Relaxed structures from a DFT study of interstitial Ta in Te (P3121)

They can include metastable forms and reference structures, such as a clean host or a free molecule. Learned potentials proposed many of the starting structures, and made any amorphous part.

A periodic cell (TaTe54, charge -1), relaxed in DD-RSH-CAM:
55
Lattice="-13.4167 0 0 -6.7084 -11.6192 0 -6.7084 3.8731 11.8911" pbc="T T T"
Te -9.579 -8.799 0.039
Te -16.206 -4.932 0.016
Te -5.077 -1.002 0.026
Te -11.733 -5.212 0.18
Te -9.631 -1.244 0.185
Ta -16.751 -10.112 0.28
Te -16.365 -7.768 2.022
Te -7.619 -7.723 2.037
Te -5.511 -3.857 1.977
Te -14.447 -3.838 1.994
Te -12.126 0.026 1.961
Te -3.272 0.05 1.998
Te -9.896 -4.156 2.103
Te -7.995 0.148 2.067
Te -11.928 -7.758 2.197
Te -18.326 -6.788 3.832
Te -16.191 -2.805 3.939
Te -13.965 1.215 3.901
Te -13.718 -6.708 4.03
Te -9.325 -6.704 4.049
Te -11.641 -3.019 3.978
Te -7.204 -2.972 3.991
Te -4.967 1.072 3.975
Te -9.706 1.137 4.111
Te -14.068 -8.867 5.945
Te -16.285 -4.948 5.926
Te -13.966 -0.906 5.877
Te -22.837 -8.847 6.027
Te -18.491 -8.785 5.956
Te -20.679 -5.15 5.968
Te -11.811 -5.032 5.97
Te -18.442 -1.085 5.992
Te -9.567 -1.086 6.052
Te -16.663 -7.721 7.93
Te -14.546 -3.837 7.908
Te -10.002 -3.592 7.9
Te -12.228 0.224 7.871
Te -12.378 -7.781 7.956
Te -21.073 -7.728 7.971
Te -18.942 -3.928 7.978
Te -16.692 -0.033 7.98
Te -7.761 0.042 7.971
Te -23.381 -6.403 9.571
Te -11.784 -2.498 9.724
Te -14 1.256 9.846
Te -18.486 -6.685 9.891
Te -14.224 -6.744 9.859
Te -20.721 -2.921 9.898
Te -16.227 -2.851 9.918
Te -9.51 1.073 9.915
Te -18.409 0.882 9.995
Te -12.175 -4.757 11.628
Te -20.895 -5.1 11.823
Te -13.978 -0.958 11.865
Te -7.334 2.834 11.851

A periodic cell (TaTe54, charge +1, net moment 2 μB), relaxed in DD-RSH-CAM:
55
Lattice="-13.4167 0 0 -6.7084 -11.6192 0 -6.7084 3.8731 11.8911" pbc="T T T"
Te -9.698 -8.716 0.005
Te -7.273 -5.048 0.012
Te -9.522 -1.058 0.005
Te -5.014 -1.021 0.026
Te -14.64 -3.925 1.819
Te -12.267 -7.635 1.906
Te -3.324 0.326 1.911
Te -16.748 -7.752 1.963
Te -7.882 -7.719 1.965
Te -9.967 -3.856 1.97
Te -5.359 -3.902 2.043
Te -12.235 0.041 1.991
Te -7.748 0.008 1.975
Ta -16.435 -5.279 3.626
Te -16.171 -2.548 3.742
Te -11.739 -2.86 3.906
Te -5.079 1.158 3.911
Te -18.6 -6.978 3.986
Te -9.551 -6.665 3.959
Te -7.164 -2.909 3.992
Te -13.947 1.004 3.981
Te -9.474 0.977 3.957
Te -14.034 -6.668 4.061
Te -11.797 -4.922 5.945
Te -9.526 -1.141 5.92
Te -18.397 -1.011 5.908
Te -9.582 -8.779 5.961
Te -20.679 -4.946 5.986
Te -14.024 -1.178 5.962
Te -18.51 -9.116 6.102
Te -14.08 -8.857 6.098
Te -16.577 -5.098 6.241
Te -21.219 -7.762 7.948
Te -12.239 -7.695 7.935
Te -9.98 -3.881 7.903
Te -7.776 -0.027 7.896
Te -16.665 0.051 7.899
Te -16.747 -7.934 8.013
Te -18.965 -3.805 8.02
Te -14.422 -3.787 7.97
Te -12.21 -0.103 7.964
Te -11.82 -2.852 9.8
Te -9.584 1.059 9.784
Te -22.944 -6.703 9.888
Te -18.515 -6.732 9.907
Te -13.962 -6.582 9.901
Te -20.763 -2.726 9.897
Te -16.22 -2.717 9.881
Te -18.413 1.053 9.851
Te -13.92 0.944 9.956
Te -9.739 -1.173 11.708
Te -11.928 -4.97 11.789
Te -20.737 -4.838 11.889
Te -18.43 -1.037 11.86
Te -7.295 2.946 11.889

A periodic cell (TaTe54, charge +1), relaxed in DD-RSH-CAM:
55
Lattice="-13.4167 0 0 -6.7084 -11.6192 0 -6.7084 3.8731 11.8911" pbc="T T T"
Te -9.74 -8.703 0.006
Te -7.279 -5.049 0.015
Te -9.527 -1.076 0.005
Te -5.007 -0.992 0.009
Te -14.647 -3.991 1.821
Te -3.297 0.316 1.917
Te -16.714 -7.771 1.992
Te -7.907 -7.723 1.958
Te -12.324 -7.625 1.986
Te -9.986 -3.856 1.97
Te -5.369 -3.886 2.019
Te -12.241 0.046 1.984
Te -7.75 -0.003 1.972
Ta -16.5 -5.362 3.639
Te -16.188 -2.604 3.726
Te -11.74 -2.836 3.912
Te -9.484 0.978 3.948
Te -5.054 1.14 3.912
Te -18.659 -7.01 3.961
Te -9.557 -6.654 3.965
Te -7.17 -2.905 3.98
Te -13.957 0.99 3.987
Te -13.994 -6.557 4.12
Te -9.527 -1.126 5.93
Te -18.396 -1.007 5.904
Te -14.09 -8.824 6.028
Te -9.582 -8.775 5.965
Te -20.681 -4.962 5.96
Te -11.761 -4.88 5.97
Te -14.043 -1.207 5.964
Te -18.533 -9.123 6.093
Te -16.576 -5.127 6.213
Te -21.212 -7.758 7.948
Te -12.267 -7.7 7.926
Te -9.916 -3.872 7.934
Te -7.764 0.012 7.894
Te -16.657 0.056 7.906
Te -16.739 -7.926 8.008
Te -18.956 -3.79 8.006
Te -14.385 -3.799 8.018
Te -12.195 -0.115 7.978
Te -11.784 -2.834 9.799
Te -18.411 1.058 9.849
Te -9.558 1.089 9.799
Te -22.943 -6.706 9.888
Te -18.518 -6.714 9.897
Te -14 -6.58 9.88
Te -20.707 -2.735 9.921
Te -16.205 -2.712 9.884
Te -13.91 0.939 9.948
Te -9.739 -1.177 11.678
Te -11.92 -4.946 11.78
Te -20.734 -4.862 11.888
Te -18.434 -1.041 11.855
Te -7.297 2.932 11.873

A periodic cell (Te54), relaxed in HSE06:
54
Lattice="-13.4167 0 0 -6.7084 -11.6192 0 -6.7084 3.8731 11.8911" pbc="T T T"
Te -18.459 -8.761 0.003
Te -13.981 -8.794 0.021
Te -9.514 -8.765 0.014
Te -16.232 -4.896 0.01
Te -11.758 -4.943 0.028
Te -7.284 -4.869 0.007
Te -13.997 -1.031 0.017
Te -9.526 -1.042 0.024
Te -5.037 -1.013 0.014
Te -12.251 -7.773 2.01
Te -16.735 -7.726 1.982
Te -7.771 -7.733 1.984
Te -14.504 -3.877 1.988
Te -10.021 -3.885 1.992
Te -5.55 -3.848 1.979
Te -12.268 0.005 1.994
Te -7.79 0.005 1.995
Te -3.307 0.014 1.994
Te -18.442 -6.708 3.94
Te -9.494 -6.744 3.948
Te -16.203 -2.852 3.941
Te -11.739 -2.892 3.945
Te -7.26 -2.871 3.948
Te -13.979 1.027 3.945
Te -13.96 -6.773 3.961
Te -9.514 0.996 3.959
Te -5.024 0.999 3.962
Te -22.923 -8.78 5.967
Te -18.472 -8.751 5.953
Te -13.999 -8.806 5.968
Te -20.697 -4.914 5.962
Te -16.231 -4.892 5.953
Te -11.763 -4.924 5.965
Te -9.537 -1.051 5.966
Te -18.466 -1.048 5.968
Te -13.991 -1.01 5.952
Te -12.271 -7.767 7.946
Te -21.198 -7.731 7.948
Te -16.729 -7.727 7.936
Te -18.957 -3.879 7.944
Te -14.496 -3.863 7.931
Te -10.018 -3.878 7.944
Te -16.734 -0.011 7.947
Te -12.272 0.033 7.934
Te -7.802 -0.013 7.952
Te -22.912 -6.745 9.913
Te -18.437 -6.717 9.9
Te -13.977 -6.741 9.901
Te -20.668 -2.884 9.905
Te -16.198 -2.856 9.893
Te -11.736 -2.847 9.891
Te -18.449 0.98 9.911
Te -13.978 1.046 9.893
Te -9.513 1.012 9.898

A periodic cell (TaTe54, charge -1), relaxed in HSE06:
55
Lattice="-13.4167 0 0 -6.7084 -11.6192 0 -6.7084 3.8731 11.8911" pbc="T T T"
Te -9.541 -8.776 0.038
Te -14.022 -1.08 0.006
Te -16.194 -4.974 0.054
Te -5.051 -0.964 0.062
Ta -16.686 -10.069 0.246
Te -11.759 -5.229 0.174
Te -9.662 -1.176 0.21
Te -16.312 -7.796 2.04
Te -7.654 -7.736 1.996
Te -14.475 -3.867 2.02
Te -5.544 -3.855 1.975
Te -12.151 0.059 1.974
Te -3.287 0.062 2.024
Te -9.947 -4.167 2.067
Te -8.046 0.144 2.104
Te -11.984 -7.762 2.195
Te -18.284 -6.783 3.788
Te -13.948 1.198 3.905
Te -9.282 -6.723 4.035
Te -11.629 -3.061 3.978
Te -7.223 -2.992 3.985
Te -16.185 -2.827 3.957
Te -4.975 1.09 3.98
Te -13.663 -6.685 4.076
Te -9.732 1.162 4.1
Te -14.087 -8.848 5.914
Te -18.514 -8.664 5.933
Te -16.246 -4.905 5.942
Te -13.92 -0.841 5.907
Te -22.851 -8.776 6.041
Te -20.654 -5.101 5.961
Te -11.734 -5.024 5.979
Te -18.447 -1.031 5.989
Te -9.595 -1.016 6.05
Te -9.962 -3.538 7.848
Te -12.427 -7.881 7.947
Te -16.687 -7.739 7.926
Te -14.532 -3.832 7.909
Te -12.256 0.279 7.901
Te -21.213 -7.654 8.031
Te -18.948 -3.929 7.96
Te -16.746 -0.034 7.982
Te -7.819 0.041 7.984
Te -23.451 -6.388 9.512
Te -11.709 -2.507 9.694
Te -14.21 -6.903 9.865
Te -18.417 -6.712 9.901
Te -20.689 -2.98 9.902
Te -16.198 -2.869 9.908
Te -14.001 1.19 9.884
Te -18.44 0.825 10.005
Te -9.505 1.005 9.969
Te -12.127 -4.782 11.496
Te -20.857 -5.16 11.76
Te -13.961 -0.976 11.864

A periodic cell (TaTe54, charge +2, net moment 1 μB), relaxed in r2SCAN+rVV10 with forces of up to 0.13 eV/Å left:
55
Lattice="-13.4167 0 0 -6.7084 -11.6192 0 -6.7084 3.8731 11.8911" pbc="T T T"
Te -9.578 -8.848 0.009
Te -11.81 -5.022 0.049
Te -5.063 -1.047 0.073
Ta -16.358 -10.145 0.311
Te -9.482 -1.246 0.27
Te -12.325 -7.802 2.041
Te -7.853 -7.773 2.024
Te -16.751 -7.698 1.984
Te -5.47 -3.918 1.975
Te -14.407 -3.817 2.005
Te -12.075 0.048 1.976
Te -3.229 0.022 2.023
Te -10.019 -4.179 2.07
Te -7.853 0.114 2.2
Te -7.212 -2.962 3.941
Te -16.19 -2.775 3.944
Te -13.952 1.149 3.929
Te -9.644 -6.81 3.977
Te -14.055 -6.725 3.967
Te -11.7 -2.925 3.956
Te -4.956 1.04 4.01
Te -18.62 -6.663 4.072
Te -9.697 1.093 4.136
Te -14.107 -8.879 5.937
Te -20.676 -5.059 5.946
Te -13.959 -0.984 5.902
Te -22.901 -8.932 6.001
Te -18.557 -8.802 6.016
Te -11.829 -4.974 5.952
Te -16.253 -4.898 5.967
Te -18.437 -1.081 6.005
Te -9.58 -1.124 6.042
Te -9.993 -3.689 7.845
Te -21.117 -7.786 7.935
Te -12.302 -7.811 7.871
Te -16.664 -7.73 7.939
Te -18.907 -3.874 7.942
Te -14.492 -3.818 7.92
Te -12.208 0.128 7.909
Te -16.665 -0.033 7.988
Te -7.736 0.039 7.977
Te -23.217 -6.532 9.591
Te -11.729 -2.541 9.731
Te -20.746 -2.713 9.758
Te -18.416 -6.757 9.901
Te -13.964 -6.669 9.878
Te -16.256 -2.834 9.891
Te -13.983 1.101 9.904
Te -9.474 1.137 9.924
Te -18.396 1.03 9.955
Te -20.655 -4.981 11.719
Te -11.888 -4.682 11.816
Te -13.959 -1.068 11.87
Te -22.868 -0.978 11.888
Te -20.627 2.874 11.876

A periodic cell (TaTe54, charge +1), relaxed in HSE06:
55
Lattice="-13.4167 0 0 -6.7084 -11.6192 0 -6.7084 3.8731 11.8911" pbc="T T T"
Te -11.808 -5.023 0.04
Te -5.05 -1.029 0.05
Te -9.511 -1.243 0.306
Ta -16.529 -10.11 0.371
Te -12.426 -7.867 1.978
Te -7.895 -7.734 1.991
Te -16.782 -7.624 1.973
Te -5.561 -3.9 1.974
Te -14.448 -3.838 1.991
Te -3.266 0.001 2.004
Te -12.075 0.056 1.969
Te -10.06 -4.218 2.066
Te -7.95 0.109 2.183
Te -11.687 -2.946 3.94
Te -16.17 -2.823 3.939
Te -13.93 1.21 3.907
Te -9.651 -6.856 3.962
Te -14.034 -6.789 3.962
Te -7.245 -3.022 3.975
Te -4.946 0.963 3.989
Te -18.602 -6.707 4.071
Te -9.711 1.085 4.162
Te -14.058 -8.863 5.945
Te -16.228 -4.882 5.946
Te -13.913 -0.872 5.877
Te -22.848 -8.927 5.972
Te -18.496 -8.785 6.026
Te -20.703 -5.135 5.979
Te -11.818 -4.907 5.955
Te -18.42 -1.083 5.994
Te -9.577 -1.074 6.061
Te -21.172 -7.785 7.919
Te -12.302 -7.785 7.867
Te -16.674 -7.726 7.929
Te -18.99 -3.935 7.933
Te -14.515 -3.8 7.896
Te -10.062 -3.668 7.864
Te -12.25 0.187 7.907
Te -16.692 -0.05 7.97
Te -7.776 0.012 7.979
Te -23.318 -6.465 9.697
Te -11.757 -2.508 9.729
Te -20.762 -2.856 9.796
Te -18.411 -6.782 9.895
Te -13.936 -6.679 9.867
Te -16.247 -2.874 9.874
Te -18.38 0.966 9.947
Te -9.45 1.107 9.92
Te -14.009 1.217 9.859
Te -20.754 -5.082 11.74
Te -13.972 -0.956 11.84
Te -16.262 -4.953 11.875
Te -11.935 -4.567 11.876
Te -22.878 -0.958 11.883
Te -20.584 2.932 11.857

A periodic cell (TaTe54, charge -1), relaxed in DD-RSH-CAM with forces of up to 0.11 eV/Å left:
55
Lattice="-13.4167 0 0 -6.7084 -11.6192 0 -6.7084 3.8731 11.8911" pbc="T T T"
Te -9.558 -8.805 0.042
Te -16.202 -4.985 0.048
Te -5.07 -0.99 0.043
Te -11.76 -5.236 0.178
Te -9.657 -1.209 0.182
Ta -16.698 -10.087 0.263
Te -16.335 -7.781 2.038
Te -7.639 -7.725 2.023
Te -14.446 -3.855 2.018
Te -5.508 -3.844 1.974
Te -12.145 0.049 1.966
Te -3.264 0.056 2.015
Te -9.918 -4.142 2.085
Te -8.014 0.145 2.098
Te -11.965 -7.762 2.188
Te -18.317 -6.75 3.809
Te -13.97 1.199 3.906
Te -9.334 -6.685 4.033
Te -11.638 -3.03 3.994
Te -7.208 -2.95 3.98
Te -16.188 -2.804 3.956
Te -4.978 1.085 3.976
Te -13.697 -6.684 4.06
Te -9.736 1.174 4.099
Te -14.096 -8.89 5.933
Te -18.52 -8.715 5.941
Te -16.252 -4.934 5.949
Te -13.96 -0.884 5.903
Te -22.88 -8.815 6.026
Te -20.674 -5.106 5.951
Te -11.775 -5.06 5.966
Te -18.451 -1.075 5.994
Te -9.581 -1.067 6.052
Te -12.397 -7.862 7.949
Te -16.65 -7.737 7.927
Te -14.51 -3.826 7.921
Te -9.938 -3.551 7.857
Te -12.227 0.264 7.887
Te -21.187 -7.661 8.007
Te -18.906 -3.919 7.966
Te -16.717 -0.024 7.982
Te -7.778 0.043 7.984
Te -23.444 -6.374 9.52
Te -11.716 -2.487 9.702
Te -14.218 -6.86 9.87
Te -18.441 -6.694 9.888
Te -20.667 -2.936 9.906
Te -16.198 -2.847 9.916
Te -9.517 1.037 9.949
Te -14.007 1.219 9.871
Te -18.448 0.864 9.994
Te -12.15 -4.781 11.533
Te -20.858 -5.154 11.778
Te -13.971 -0.983 11.864
Te -20.767 2.75 11.885
